Al3Cu2 (P-3m1)
functional: DFT (PBE)
volume per atom: 15 Å^3/atom

W2MoN3 (R32), R32 order with 58% unlike pairs
functional: DFT (PBEsol)
volume per atom: 10 Å^3/atom

ScGaAl4N6 (Cm)
functional: DFT-LDA
volume per atom: 11 Å^3/atom

Na4Fe3ZnAs4 (Pmm2), +1% uniaxial deformation along [100]
functional: DFT (PBE)
volume per atom: 19 Å^3/atom

Y2CoGa8 (P4/mmm), -1% uniaxial strain along [001]
functional: DFT (PBE)
volume per atom: 18 Å^3/atom

CoNiSi2 (P4/mmm)
functional: DFT (PBEsol)
volume per atom: 11 Å^3/atom

ZnSnO3 (zinc metastannate) (R32), R3 symmetry before relaxation
functional: DFT (PBEsol)
volume per atom: 11 Å^3/atom

Ca2Mn3O8 (C2/m)
functional: WC
volume per atom: 11 Å^3/atom
experiment: volume 11.53 Å³/atom (diffraction)

Co3S4 (tricobalt tetrasulfide) (Fd-3m)
functional: WC
volume per atom: 14 Å^3/atom
experiment: volume 14.91 Å³/atom (diffraction)

CdHgSSe (Pmm2)
functional: MACE-MPA-0 (machine-learned potential)
volume per atom: 29 Å^3/atom

WMoAl10 (P312)
functional: PET-OMat-S (machine-learned potential)
volume per atom: 15 Å^3/atom

Mo (molybdenum) (Im-3m)
functional: r2SCAN meta-GGA
volume per atom: 16 Å^3/atom
experiment: volume 15.58 Å³/atom (diffraction)